Relaxed structures from a DFT study of interstitial Cr in Si3N4 (P31c)

They can include metastable forms and reference structures, such as a clean host or a free molecule. Learned potentials proposed many of the starting structures, and made any amorphous part.

A periodic cell (CrN48Si36, charge -4, net moment 2 μB), relaxed in DD-RSH-CAM with forces of up to 0.14 eV/Å left:
85
Lattice="3.8763 -6.7139 5.6197 -7.7525 0 5.6197 -3.8763 -6.7139 -5.6197" pbc="T T T"
N -3.879 -6.73 -3.973
N -6.406 -6.585 -2.624
N -2.632 -4.621 -2.617
N -2.915 -8.798 -2.518
N -1.035 -6.391 -1.264
N -5.592 -4.357 -1.279
N -1.183 -2.637 -1.291
N -1.746 -11.137 -1.2
N -5.116 -9.316 -1.221
N -8.748 -6.509 -1.16
Si -5.572 -6.087 -1.207
Si -2.588 -5.587 -1.177
Si -3.676 -8.386 -1.095
N -3.937 -6.659 -1.12
Si -1.403 -10.003 0.025
Si -0.236 -7.279 0.016
Si -5.22 -3.249 -0.011
Si -2.296 -2.861 0.018
Si -6.194 -9.692 0.1
Si -7.927 -7.331 0.058
N -2.639 -8.775 0.241
N -6.336 -6.682 0.212
N -2.672 -4.546 0.192
N -5.434 -8.909 1.474
N -1.018 -6.964 1.532
N -5.023 -4.071 1.522
Si 0.277 -11.751 1.629
N -1.19 -10.805 1.566
Si -5.46 -7.224 1.601
N -8.742 -7.077 1.604
N -3.838 -6.641 1.649
Si -3.521 -4.959 1.645
N -1.706 -2.296 1.555
Si -10.293 -7.971 1.683
Si -2.543 -7.792 1.664
Si -1.662 -0.548 1.668
Cr -7.643 -9.077 2.242
N -3.953 -11.074 2.535
N -7.768 -4.458 2.5
N 0.094 -4.419 2.529
Si -4.345 -12.727 2.825
Si -2.381 -10.509 2.813
Si -7.968 -6.132 2.832
Si -0.158 -6.074 2.793
Si -6.182 -3.808 2.8
Si -9.133 -3.427 2.792
Si -1.233 -3.413 2.842
Si -5.555 -10.126 2.875
N -6.155 -11.865 2.961
N -2.641 -8.801 3.04
N 1.435 -6.715 3.018
N -6.312 -6.641 3.002
N -2.558 -4.592 2.998
N -6.573 -2.138 2.998
N -0.992 -6.442 4.3
N -5.574 -4.377 4.299
N -4.994 -9.343 4.426
N -3.865 -6.703 4.422
Si 2.227 -6.123 4.44
Si -2.512 -5.611 4.408
Si -7.469 -1.719 4.425
Si -6.41 -12.441 4.52
Si -3.568 -8.412 4.453
Si -5.488 -6.096 4.464
N 0.012 -8.956 5.305
N -7.803 -8.963 5.396
N -3.895 -2.304 5.411
Si -6.202 -9.592 5.615
Si -0.218 -7.27 5.616
Si -5.296 -3.34 5.74
N -6.583 -11.303 5.819
N -2.595 -8.803 5.823
N -6.337 -6.832 5.759
N 1.423 -6.776 5.818
N -2.554 -4.668 5.792
N -6.565 -2.136 5.8
N -5.236 -4.63 6.875
N -1.005 -7.064 7.136
N -5.596 -9.018 7.161
Si -2.565 -7.808 7.245
Si -5.472 -7.225 7.227
N -3.853 -6.726 7.243
Si -3.51 -4.851 7.289
Si -5.775 -3.613 8.369
N -3.914 -6.757 10.109

A periodic cell (CrN48Si36, charge +4), relaxed in DD-RSH-CAM with forces of up to 0.11 eV/Å left:
85
Lattice="3.8763 -6.7139 5.6197 -7.7525 0 5.6197 -3.8763 -6.7139 -5.6197" pbc="T T T"
N -3.889 -6.698 -3.986
N -2.638 -8.833 -2.621
N -6.337 -6.686 -2.588
N -2.628 -4.61 -2.576
N -1.655 -11.113 -1.285
N -5.027 -9.327 -1.285
N -1.034 -6.41 -1.255
N -5.583 -4.386 -1.279
N -1.129 -2.673 -1.259
Si -3.56 -8.412 -1.184
N -3.896 -6.711 -1.165
N -8.726 -6.275 -1.161
Si -5.51 -6.111 -1.189
Si -2.579 -5.593 -1.133
Si -7.953 -7.446 -0.069
Si -1.383 -9.981 -0.014
Si -6.129 -9.673 -0.011
Si -0.236 -7.283 0.043
Si -5.187 -3.26 -0.011
Si -2.299 -2.9 0.037
N -2.621 -8.803 0.197
N -6.444 -6.628 0.236
N -2.68 -4.577 0.225
Cr -8.407 -5.089 0.567
N -8.795 -6.858 1.44
N -1.139 -10.797 1.513
N -5.584 -9.012 1.514
N -1.036 -7.012 1.543
N -5.038 -4.114 1.512
N -1.655 -2.314 1.537
Si -10.378 -7.842 1.617
Si -2.566 -7.826 1.632
Si -5.509 -7.286 1.638
N -3.897 -6.712 1.631
Si -1.648 -0.591 1.641
Si 0.273 -11.732 1.709
Si -3.552 -5.02 1.652
N -7.792 -4.555 2.264
N -3.867 -11.164 2.488
N 0.008 -4.476 2.528
Si -4.063 -12.83 2.765
Si -2.295 -10.513 2.798
Si -5.214 -10.136 2.79
Si -0.228 -6.161 2.827
Si -6.128 -3.812 2.779
Si 1.578 -3.835 2.803
Si -1.344 -3.454 2.813
Si -9.196 -3.381 2.847
Si -7.957 -6.261 2.905
N -6.5 -11.304 3.011
N -2.678 -8.845 3.007
N -6.338 -6.729 3.037
N 1.422 -6.685 3.029
N -2.622 -4.614 3.03
N -6.585 -2.17 2.998
N -5.657 -4.431 4.322
Si -6.508 -12.316 4.363
N -4.984 -9.394 4.377
Si -3.522 -8.406 4.443
N -1.029 -6.431 4.353
Si -2.547 -5.612 4.445
Si -7.436 -1.72 4.438
N -3.879 -6.722 4.45
Si -5.502 -6.165 4.461
Si 2.218 -6.129 4.455
N -7.766 -8.973 5.308
N 0.026 -8.947 5.331
N -3.856 -2.343 5.277
Si -6.183 -9.47 5.609
Si -0.219 -7.266 5.631
Si -5.248 -3.331 5.614
N -2.613 -8.841 5.836
N -6.32 -6.815 5.821
N 1.423 -6.74 5.843
N -2.652 -4.613 5.838
N -6.438 -2.066 5.795
N -6.331 -11.314 5.894
N -5.043 -4.122 7.134
N -5.56 -9.02 7.164
Si -2.559 -7.837 7.246
N -1.027 -7.025 7.19
Si -3.566 -5.024 7.237
Si -5.499 -7.266 7.28
N -3.869 -6.72 7.273
N -3.885 -6.726 10.077

A periodic cell (CrN48Si36, charge +4, net moment 2 μB), relaxed in DD-RSH-CAM with forces of up to 0.11 eV/Å left:
85
Lattice="3.8763 -6.7139 5.6197 -7.7525 0 5.6197 -3.8763 -6.7139 -5.6197" pbc="T T T"
N -3.883 -6.695 -3.964
N -2.64 -8.82 -2.613
N -6.33 -6.686 -2.587
N -2.627 -4.617 -2.57
N -1.661 -11.108 -1.281
N -5.02 -9.325 -1.28
N -5.614 -4.401 -1.261
N -1.137 -2.653 -1.253
Si -3.551 -8.416 -1.169
N -1.044 -6.414 -1.246
N -8.735 -6.31 -1.199
Si -5.519 -6.129 -1.173
N -3.9 -6.713 -1.07
Si -2.577 -5.587 -1.126
Si -7.991 -7.463 -0.066
Si -1.375 -9.986 -0.005
Si -6.135 -9.671 -0.018
Si -0.232 -7.29 0.028
Si -5.192 -3.263 -0.008
Si -2.297 -2.885 0.03
N -2.622 -8.805 0.218
N -6.451 -6.648 0.243
N -2.694 -4.57 0.236
Cr -8.255 -5.09 0.462
N -8.781 -6.871 1.446
N -1.137 -10.81 1.517
N -5.586 -9.023 1.516
N -1.027 -7.01 1.541
N -5.056 -4.109 1.523
N -1.657 -2.306 1.536
Si -10.351 -7.818 1.624
Si -1.637 -0.581 1.64
Si 0.308 -11.725 1.681
Si -2.522 -7.856 1.658
Si -5.569 -7.307 1.658
Si -3.56 -4.965 1.671
N -3.899 -6.715 1.758
N -7.799 -4.498 2.368
N -3.871 -11.185 2.48
N 0.018 -4.466 2.517
Si -4.076 -12.855 2.772
Si -2.296 -10.551 2.79
Si -5.224 -10.168 2.785
Si -0.205 -6.152 2.813
Si -6.179 -3.801 2.786
Si 1.586 -3.82 2.809
Si -9.159 -3.407 2.849
Si -1.323 -3.432 2.806
Si -7.992 -6.2 2.897
N -6.508 -11.324 3.004
N -2.669 -8.874 3.015
N -6.371 -6.715 3.039
N 1.437 -6.677 3.016
N -2.611 -4.587 3.03
N -6.577 -2.14 3.007
N -3.882 -6.723 4.332
N -1.016 -6.428 4.337
N -5.647 -4.415 4.322
Si -6.504 -12.304 4.391
N -4.996 -9.415 4.37
Si -3.535 -8.465 4.433
Si -5.553 -6.136 4.446
Si -2.504 -5.586 4.428
Si -7.442 -1.704 4.443
Si 2.224 -6.126 4.451
N -7.763 -8.973 5.312
N 0.017 -8.95 5.325
N -3.854 -2.353 5.269
Si -6.195 -9.531 5.626
Si -0.21 -7.266 5.623
Si -5.254 -3.32 5.614
N -2.624 -8.843 5.829
N -6.319 -6.801 5.814
N 1.428 -6.741 5.838
N -2.654 -4.62 5.827
N -6.434 -2.05 5.8
N -6.369 -11.31 5.878
N -5.043 -4.111 7.133
N -5.565 -9.029 7.165
Si -2.555 -7.838 7.243
N -1.026 -7.026 7.167
N -3.873 -6.721 7.179
Si -3.571 -5.021 7.232
Si -5.504 -7.289 7.266
N -3.889 -6.716 10.058

A periodic cell (CrN48Si36, charge +4, net moment 4 μB), relaxed in DD-RSH-CAM with forces of up to 0.20 eV/Å left:
85
Lattice="3.8763 -6.7139 5.6197 -7.7525 0 5.6197 -3.8763 -6.7139 -5.6197" pbc="T T T"
N -3.862 -6.721 -3.992
N -2.535 -8.86 -2.565
N -6.317 -6.682 -2.601
N -2.596 -4.646 -2.609
N -1.692 -11.124 -1.271
N -4.998 -9.335 -1.272
N -8.784 -6.385 -1.276
N -1.046 -6.409 -1.271
N -5.549 -4.406 -1.281
N -1.173 -2.618 -1.285
Si -5.491 -6.13 -1.184
Si -2.575 -5.583 -1.152
Si -3.533 -8.405 -1.145
N -3.868 -6.723 -1.141
Si -6.197 -9.597 -0.06
Si -7.943 -7.268 -0.063
Si -1.368 -10.005 0.01
Si -0.253 -7.266 0.002
Si -5.199 -3.294 0.002
Si -2.301 -2.891 0.011
N -2.621 -8.824 0.236
N -6.318 -6.747 0.204
N -2.688 -4.58 0.227
N -1.137 -10.784 1.536
N -1.021 -7.057 1.539
N -5.048 -4.123 1.54
N -1.66 -2.317 1.537
Si 0.313 -11.726 1.648
N -5.845 -9.017 1.638
Si -10.362 -7.87 1.614
N -8.66 -7.247 1.619
Si -5.532 -7.244 1.641
Si -1.631 -0.588 1.635
Si -2.55 -7.854 1.669
Si -3.566 -5.003 1.653
N -3.893 -6.731 1.751
N -3.865 -11.195 2.485
N -7.762 -4.457 2.481
N -0.012 -4.481 2.485
Cr -7.816 -8.912 2.663
Si -4.079 -12.885 2.801
Si -2.286 -10.552 2.817
Si -5.168 -10.181 2.842
Si -0.226 -6.173 2.805
Si -8.016 -6.081 2.848
Si 1.52 -3.878 2.85
Si -6.189 -3.808 2.79
Si -9.125 -3.433 2.815
Si -1.36 -3.441 2.804
N -6.539 -11.246 3.041
N -2.713 -8.874 3.028
N 1.439 -6.64 2.997
N -2.622 -4.613 3.033
N -6.564 -2.131 3.008
N -6.414 -6.77 3.064
N -1.018 -6.427 4.336
N -5.59 -4.414 4.344
N -5.042 -9.342 4.351
Si -2.502 -5.578 4.449
Si -7.465 -1.704 4.421
Si -6.446 -12.302 4.456
Si -3.549 -8.484 4.477
N -3.887 -6.721 4.525
Si -5.573 -6.13 4.479
Si 2.24 -6.146 4.451
N -7.762 -8.961 5.143
N -3.877 -2.233 5.241
N 0.007 -8.959 5.346
Si -6.185 -9.624 5.621
Si -0.21 -7.279 5.623
Si -5.235 -3.233 5.554
N -6.562 -11.299 5.834
N -2.607 -8.841 5.838
N 1.436 -6.759 5.826
N -6.362 -6.749 5.842
N -2.664 -4.56 5.816
N -6.51 -2.101 5.805
N -5.615 -9.032 7.148
N -1.033 -6.997 7.148
N -3.889 -6.701 7.14
Si -2.522 -7.854 7.243
Si -3.509 -4.999 7.232
N -4.9 -3.86 7.241
Si -5.551 -7.316 7.253
N -3.877 -6.71 9.992

A periodic cell (CrN48Si36, charge -2, net moment 4 μB), relaxed in DD-RSH-CAM with forces of up to 0.18 eV/Å left:
85
Lattice="3.8763 -6.7139 5.6197 -7.7525 0 5.6197 -3.8763 -6.7139 -5.6197" pbc="T T T"
N -3.855 -6.72 -3.997
N -3.5 -9.001 -2.677
N -6.307 -6.667 -2.626
N -2.597 -4.612 -2.624
N -1.724 -11.15 -1.262
N -8.766 -6.415 -1.318
N -0.956 -6.34 -1.278
N -5.569 -4.396 -1.291
N -1.158 -2.606 -1.279
Si -5.492 -6.128 -1.195
Si -2.544 -5.614 -1.203
N -5.18 -9.354 -1.13
Si -3.737 -8.428 -1.116
N -3.88 -6.697 -1.135
Si -1.377 -10.013 -0.029
Si -7.969 -7.222 0.01
Si -0.2 -7.241 -0.004
Si -5.203 -3.288 -0.008
Si -2.31 -2.891 -0.003
Si -6.269 -9.632 0.091
N -2.63 -8.814 0.173
N -6.288 -6.764 0.175
N -2.679 -4.58 0.172
N -8.719 -6.755 1.433
N -1.138 -10.784 1.522
N -1.002 -7.061 1.523
N -4.999 -4.084 1.534
N -1.774 -2.316 1.514
Si 0.333 -11.769 1.612
N -5.619 -9.013 1.609
Si -2.547 -7.839 1.615
Si -5.487 -7.263 1.624
N -3.849 -6.706 1.642
Si -3.494 -4.989 1.65
Si -1.584 -0.599 1.617
Si -10.242 -7.967 1.876
N -3.869 -11.193 2.496
N 0.056 -4.546 2.466
N -7.709 -4.38 2.528
Si 1.632 -3.698 2.748
Si -4.076 -12.889 2.786
Si -2.293 -10.542 2.794
Si -5.222 -10.176 2.823
Si -0.187 -6.172 2.799
Si -7.944 -6.049 2.757
Si -6.128 -3.791 2.828
Si -9.099 -3.419 2.822
Si -1.135 -3.324 2.831
N -6.511 -11.337 2.996
N -2.684 -8.858 3.002
Cr -8.154 -8.729 3.037
N 1.438 -6.756 3.024
N -6.298 -6.623 3.003
N -2.534 -4.595 2.999
N -6.493 -2.12 3.058
N -1.01 -6.436 4.326
N -5.532 -4.381 4.337
Si -6.432 -12.325 4.435
N -5.021 -9.345 4.351
Si -3.544 -8.409 4.446
N -3.847 -6.707 4.445
Si 2.245 -6.147 4.434
Si -2.515 -5.567 4.411
Si -5.471 -6.104 4.455
Si -7.416 -1.706 4.496
N -0.004 -8.965 5.27
N -7.753 -8.95 5.273
N -3.935 -2.232 5.452
Si -6.172 -9.609 5.624
Si -0.2 -7.285 5.597
Si -5.27 -3.3 5.694
N -6.559 -11.281 5.797
N -2.607 -8.844 5.827
N -6.295 -6.802 5.797
N 1.432 -6.768 5.818
N -2.645 -4.618 5.845
N -6.528 -2.132 5.886
N -5.098 -4.422 7.004
N -5.579 -9.037 7.147
N -1.001 -7.04 7.132
Si -3.571 -5.104 7.212
Si -2.519 -7.872 7.268
Si -5.486 -7.301 7.255
N -3.839 -6.797 7.266
N -3.868 -6.722 10.059

A periodic cell (CrN48Si36, charge -4), relaxed in DD-RSH-CAM with forces of up to 0.21 eV/Å left:
85
Lattice="3.8763 -6.7139 5.6197 -7.7525 0 5.6197 -3.8763 -6.7139 -5.6197" pbc="T T T"
N -3.897 -6.748 -3.926
N -2.698 -8.809 -2.71
N -6.27 -6.667 -2.601
N -2.679 -4.605 -2.464
N -2.178 -10.968 -1.314
N -4.979 -9.353 -1.289
N -1.114 -2.733 -1.256
Si -3.467 -8.444 -1.193
N -8.584 -6.457 -1.235
N -0.971 -6.455 -1.245
Si -5.444 -6.15 -1.177
N -5.58 -4.412 -1.197
N -3.826 -6.74 -1.131
Si -2.523 -5.608 -1.135
N -0.344 -11.62 -0.22
Si -1.237 -10.137 -0.01
Si -6.095 -9.624 0.014
Si -0.144 -7.373 0.026
Si -7.857 -7.348 -0.032
Si -5.206 -3.262 0.017
Si -2.28 -2.919 -0.003
N -2.511 -8.784 0.184
N -6.219 -6.829 0.214
N -2.65 -4.599 0.271
Cr -9.045 -5.142 0.479
Si 0.388 -11.729 1.437
N -5.505 -9.057 1.55
Si -10.31 -7.757 1.542
N -8.68 -7.072 1.534
N -0.956 -7.041 1.549
N -5.026 -4.12 1.535
N -1.727 -2.303 1.532
Si -2.476 -7.862 1.623
Si -1.61 -0.563 1.629
N -1.119 -10.675 1.702
Si -5.43 -7.334 1.66
N -3.815 -6.732 1.677
Si -3.544 -5.032 1.665
N -0.076 -4.461 2.324
N -7.785 -4.526 2.448
N -3.855 -11.165 2.598
Si 1.469 -3.786 2.734
Si -0.163 -6.127 2.794
Si -6.199 -3.863 2.781
Si -9.194 -3.48 2.797
Si -1.353 -3.425 2.784
Si -4.048 -12.86 2.872
Si -2.269 -10.504 2.874
Si -5.225 -10.158 2.9
Si -7.938 -6.215 2.85
N -6.515 -11.3 3.006
N -2.628 -8.809 3.047
N -6.275 -6.668 3.016
N 1.467 -6.567 3.04
N -2.633 -4.576 3.048
N -6.521 -2.194 2.97
N -5.017 -9.136 4.286
N -0.984 -6.379 4.337
N -5.581 -4.404 4.326
Si -3.532 -8.352 4.43
Si -7.44 -1.741 4.383
N -3.83 -6.654 4.456
Si -5.477 -6.142 4.473
Si -2.51 -5.568 4.456
Si -6.697 -12.208 4.599
Si 2.347 -5.918 4.559
N 0.024 -8.953 5.333
N -3.805 -2.313 5.329
N -7.625 -9.03 5.365
Si -0.173 -7.246 5.631
Si -5.209 -3.277 5.606
Si -5.983 -9.745 5.707
N -2.582 -8.781 5.82
N 1.437 -6.724 5.841
N -2.613 -4.576 5.839
N -6.45 -2.093 5.768
N -6.288 -6.724 5.852
N -5.046 -4.099 7.125
N -5.492 -8.927 7.249
N -0.984 -7.008 7.176
N -3.828 -6.676 7.198
Si -2.533 -7.81 7.265
Si -5.466 -7.232 7.322
Si -3.537 -4.987 7.257
N -3.91 -6.857 9.845

A periodic cell (CrN48Si36, charge -1, net moment 3 μB), relaxed in DD-RSH-CAM with forces of up to 0.24 eV/Å left:
85
Lattice="3.8763 -6.7139 5.6197 -7.7525 0 5.6197 -3.8763 -6.7139 -5.6197" pbc="T T T"
N -3.912 -6.701 -3.985
N -2.732 -8.867 -2.608
N -6.313 -6.692 -2.607
N -2.625 -4.602 -2.598
N -1.707 -11.105 -1.286
N -1.026 -6.391 -1.259
N -5.505 -4.361 -1.304
N -1.177 -2.615 -1.267
N -5.085 -9.349 -1.24
Si -3.616 -8.431 -1.166
N -3.861 -6.717 -1.199
N -8.744 -6.475 -1.206
Si -5.47 -6.098 -1.219
Si -2.561 -5.592 -1.171
Si -1.356 -9.975 -0.015
Si -0.223 -7.261 0.007
Si -5.222 -3.257 0.005
Si -2.315 -2.898 0.017
Si -6.199 -9.71 0.121
Si -7.879 -7.296 0.119
N -6.283 -6.655 0.148
N -2.625 -8.815 0.187
N -2.703 -4.58 0.206
N -1.147 -10.782 1.518
N -5.351 -9.082 1.542
N -1.047 -7.045 1.527
N -5.058 -4.079 1.531
N -1.701 -2.324 1.547
Si 0.311 -11.722 1.64
Si -10.366 -7.829 1.638
Si -2.62 -7.831 1.622
Si -5.653 -7.337 1.613
N -8.848 -6.994 1.579
N -3.941 -6.725 1.627
Si -3.608 -5.042 1.622
Si -1.651 -0.585 1.629
Cr -7.603 -9 2.292
N -7.768 -4.457 2.517
N -0.067 -4.499 2.544
N -3.823 -11.237 2.567
Si -2.281 -10.523 2.808
Si -5.154 -10.203 2.842
Si -0.236 -6.194 2.806
Si -7.979 -6.138 2.832
Si 1.494 -3.852 2.805
Si -6.195 -3.81 2.809
Si -9.114 -3.422 2.815
Si -1.403 -3.449 2.849
Si -4.093 -12.912 2.87
N -2.686 -8.852 3.011
N 1.424 -6.666 3.011
N -2.659 -4.637 2.995
N -6.583 -2.123 3.008
N -6.42 -11.375 3.083
N -6.336 -6.642 3.063
N -1.035 -6.482 4.316
N -5.577 -4.373 4.344
N -5.011 -9.359 4.37
Si -3.562 -8.418 4.446
N -3.898 -6.734 4.434
Si 2.246 -6.126 4.44
Si -2.56 -5.656 4.39
Si -7.457 -1.69 4.441
Si -6.385 -12.355 4.495
Si -5.505 -6.107 4.467
N -7.742 -8.951 5.275
N 0.005 -8.949 5.338
N -3.88 -2.274 5.38
Si -6.168 -9.607 5.629
Si -0.228 -7.271 5.633
Si -5.268 -3.262 5.627
N -6.544 -11.292 5.848
N -2.611 -8.79 5.829
N -6.333 -6.735 5.838
N 1.419 -6.746 5.816
N -2.616 -4.686 5.759
N -6.529 -2.091 5.826
N -5.149 -4.123 7.14
N -5.572 -9.003 7.158
N -1.009 -7.026 7.177
Si -3.497 -4.835 7.248
Si -2.575 -7.783 7.259
Si -5.472 -7.247 7.255
N -3.864 -6.639 7.267
N -3.88 -6.708 10.088

A periodic cell (CrN48Si36, atomic moments summing to 3.5 μB), relaxed in HSE06 with forces of up to 0.15 eV/Å left:
85
Lattice="3.8763 -6.7139 5.6197 -7.7525 0 5.6197 -3.8763 -6.7139 -5.6197" pbc="T T T"
N -3.876 -6.735 -3.97
N -2.725 -8.91 -2.563
N -6.308 -6.697 -2.598
N -2.609 -4.614 -2.589
N -1.679 -11.132 -1.26
N -5.043 -9.34 -1.251
N -8.807 -6.422 -1.302
N -1.15 -2.636 -1.268
N -3.809 -6.733 -1.182
N -0.968 -6.374 -1.245
Si -5.443 -6.197 -1.182
Si -2.515 -5.604 -1.161
N -5.585 -4.436 -1.237
Si -3.564 -8.445 -1.136
Si -1.341 -10.005 0.013
Si -6.21 -9.54 0.024
Si -0.198 -7.267 0.014
Si -5.189 -3.279 0.022
Si -2.287 -2.904 0.016
Si -7.948 -7.091 0.132
N -2.615 -8.849 0.24
N -6.161 -6.895 0.18
Cr -7.668 -4.593 0.219
N -2.664 -4.588 0.22
N -1.141 -10.825 1.55
N -0.998 -7.048 1.549
N -1.68 -2.331 1.545
N -5.531 -9.051 1.571
N -5.006 -4.098 1.559
Si -1.625 -0.598 1.64
Si 0.328 -11.756 1.652
Si -10.342 -7.896 1.684
Si -2.525 -7.858 1.661
Si -5.436 -7.327 1.661
N -8.813 -7.157 1.676
N -3.82 -6.728 1.678
Si -3.531 -5.027 1.657
N -3.864 -11.214 2.518
N -7.737 -4.474 2.463
N -0.001 -4.503 2.519
Si -4.086 -12.905 2.822
Si -2.295 -10.568 2.822
Si -5.215 -10.181 2.822
Si -7.958 -6.194 2.806
Si -0.219 -6.178 2.827
Si 1.567 -3.857 2.826
Si -6.146 -3.821 2.84
Si -9.104 -3.437 2.827
Si -1.33 -3.445 2.837
N -6.515 -11.308 3.03
N -2.649 -8.877 3.046
N -6.292 -6.67 3.015
N 1.431 -6.695 3.034
N -2.61 -4.605 3.038
N -6.545 -2.143 3.035
Si -6.449 -12.321 4.431
N -5.002 -9.371 4.376
N -1.026 -6.421 4.357
N -5.551 -4.387 4.369
Si -3.538 -8.407 4.46
N -3.86 -6.712 4.47
Si -5.489 -6.124 4.458
Si 2.25 -6.149 4.462
Si -2.549 -5.576 4.47
Si -7.429 -1.713 4.471
N -7.751 -8.958 5.317
N 0.022 -8.964 5.303
N -3.895 -2.152 5.384
Si -6.19 -9.6 5.633
Si -0.215 -7.281 5.623
Si -5.205 -3.234 5.649
N -6.537 -11.304 5.838
N -2.603 -8.824 5.847
N -6.303 -6.759 5.837
N 1.427 -6.76 5.837
N -2.692 -4.542 5.836
N -6.535 -2.139 5.862
N -5.564 -9.03 7.166
N -1.008 -7.033 7.154
N -5.046 -4.104 7.166
Si -2.541 -7.83 7.28
Si -5.489 -7.29 7.271
N -3.859 -6.712 7.274
Si -3.566 -5 7.26
N -3.88 -6.73 10.08

A periodic cell (CrN48Si36, atomic moments summing to 3.7 μB), relaxed in DD-RSH-CAM with forces of up to 0.44 eV/Å left:
85
Lattice="3.8763 -6.7139 5.6197 -7.7525 0 5.6197 -3.8763 -6.7139 -5.6197" pbc="T T T"
N -3.874 -6.733 -3.965
N -2.714 -8.906 -2.57
N -6.311 -6.688 -2.595
N -2.601 -4.62 -2.592
N -1.679 -11.133 -1.26
N -5.035 -9.342 -1.255
N -8.839 -6.452 -1.33
N -1.148 -2.636 -1.261
N -3.807 -6.732 -1.181
N -0.969 -6.378 -1.24
Si -5.44 -6.197 -1.173
Si -2.516 -5.604 -1.161
N -5.581 -4.438 -1.235
Si -3.559 -8.443 -1.142
Si -1.344 -10.008 0.016
Si -6.203 -9.53 0.027
Si -0.197 -7.269 0.019
Si -5.177 -3.285 0.02
Si -2.285 -2.902 0.021
Si -7.935 -7.079 0.106
N -2.608 -8.844 0.236
N -6.14 -6.934 0.176
N -2.671 -4.584 0.218
Cr -7.774 -4.464 0.184
N -1.143 -10.83 1.549
N -1.679 -2.329 1.548
N -5.525 -9.057 1.581
N -0.996 -7.046 1.55
N -5.012 -4.107 1.553
Si -1.623 -0.595 1.646
Si 0.33 -11.756 1.651
Si -10.329 -7.883 1.68
Si -2.522 -7.86 1.66
Si -5.428 -7.335 1.663
N -8.807 -7.117 1.658
N -3.814 -6.73 1.684
Si -3.531 -5.031 1.657
N -3.866 -11.219 2.538
N -7.739 -4.476 2.486
N 0.001 -4.5 2.528
Si -4.096 -12.911 2.818
Si -2.295 -10.572 2.825
Si -5.217 -10.187 2.827
Si -7.954 -6.192 2.819
Si -0.216 -6.175 2.827
Si 1.57 -3.855 2.826
Si -6.149 -3.827 2.842
Si -9.103 -3.437 2.836
Si -1.329 -3.445 2.838
N -6.515 -11.312 3.025
N -2.654 -8.881 3.042
N -6.286 -6.664 3.013
N 1.433 -6.69 3.03
N -2.603 -4.611 3.033
N -6.556 -2.152 3.032
Si -6.459 -12.329 4.421
N -4.999 -9.378 4.384
N -1.025 -6.422 4.355
N -5.543 -4.388 4.368
Si -3.534 -8.409 4.456
N -3.856 -6.716 4.474
Si 2.246 -6.151 4.462
Si -5.485 -6.126 4.46
Si -2.547 -5.575 4.47
Si -7.427 -1.713 4.474
N -7.755 -8.959 5.329
N 0.023 -8.964 5.321
N -3.889 -2.15 5.393
Si -6.199 -9.598 5.638
Si -0.211 -7.28 5.622
Si -5.199 -3.231 5.649
N -6.54 -11.306 5.832
N -2.602 -8.841 5.847
N -6.299 -6.771 5.833
N 1.429 -6.766 5.839
N -2.697 -4.535 5.829
N -6.526 -2.134 5.861
N -1.013 -7.038 7.144
N -5.563 -9.034 7.169
N -5.045 -4.107 7.163
Si -2.545 -7.837 7.282
Si -5.488 -7.293 7.272
N -3.859 -6.715 7.274
Si -3.565 -5.001 7.255
N -3.889 -6.733 10.084

A periodic cell (CrN48Si36, atomic moments summing to 3.5 μB), relaxed in HSE06:
85
Lattice="3.8763 -6.7139 5.6197 -7.7525 0 5.6197 -3.8763 -6.7139 -5.6197" pbc="T T T"
N -3.874 -6.735 -3.967
N -2.702 -8.898 -2.564
N -6.313 -6.697 -2.591
N -2.606 -4.615 -2.589
N -1.68 -11.131 -1.26
N -5.035 -9.339 -1.255
N -8.843 -6.46 -1.335
N -1.146 -2.641 -1.262
N -3.808 -6.73 -1.182
N -0.968 -6.378 -1.242
Si -5.443 -6.197 -1.172
Si -2.515 -5.603 -1.16
N -5.596 -4.441 -1.232
Si -3.558 -8.442 -1.139
Si -1.342 -10.007 0.015
Si -6.206 -9.524 0.025
Si -0.195 -7.269 0.018
Si -5.186 -3.288 0.022
Si -2.287 -2.904 0.018
Si -7.934 -7.06 0.104
N -2.612 -8.847 0.241
N -6.141 -6.928 0.183
N -2.663 -4.588 0.221
Cr -7.777 -4.531 0.221
N -0.995 -7.046 1.549
N -1.682 -2.329 1.546
N -1.14 -10.827 1.552
N -5.528 -9.058 1.581
N -5.005 -4.104 1.556
Si -1.624 -0.596 1.646
Si 0.33 -11.758 1.651
Si -10.326 -7.883 1.678
Si -2.52 -7.86 1.663
Si -5.428 -7.337 1.669
N -8.801 -7.12 1.656
N -3.813 -6.731 1.686
Si -3.529 -5.031 1.658
N -3.866 -11.222 2.522
N -7.736 -4.48 2.465
N 0.001 -4.496 2.516
Si -4.095 -12.914 2.813
Si -2.297 -10.572 2.823
Si -5.217 -10.19 2.825
Si -7.951 -6.196 2.819
Si -0.216 -6.173 2.825
Si 1.572 -3.851 2.824
Si -6.145 -3.824 2.838
Si -9.102 -3.438 2.832
Si -1.331 -3.442 2.837
N -6.523 -11.305 3.029
N -2.645 -8.88 3.047
N -6.285 -6.671 3.02
N 1.43 -6.694 3.034
N -2.609 -4.604 3.037
N -6.55 -2.148 3.034
Si -6.46 -12.329 4.419
N -4.992 -9.387 4.384
N -1.025 -6.417 4.355
N -5.547 -4.385 4.368
Si -3.532 -8.411 4.46
N -3.855 -6.715 4.474
Si -5.483 -6.122 4.463
Si 2.244 -6.148 4.464
Si -2.546 -5.572 4.472
Si -7.429 -1.712 4.473
N -7.75 -8.96 5.319
N 0.02 -8.968 5.305
N -3.891 -2.141 5.379
Si -6.192 -9.602 5.637
Si -0.213 -7.281 5.617
Si -5.199 -3.225 5.645
N -6.533 -11.311 5.834
N -6.3 -6.76 5.838
N 1.426 -6.76 5.842
N -2.694 -4.533 5.832
N -2.609 -8.844 5.853
N -6.532 -2.135 5.863
N -1.012 -7.04 7.143
N -5.565 -9.032 7.172
N -5.044 -4.1 7.161
Si -2.545 -7.834 7.282
Si -5.489 -7.291 7.274
N -3.86 -6.711 7.273
Si -3.567 -4.997 7.255
N -3.892 -6.732 10.082
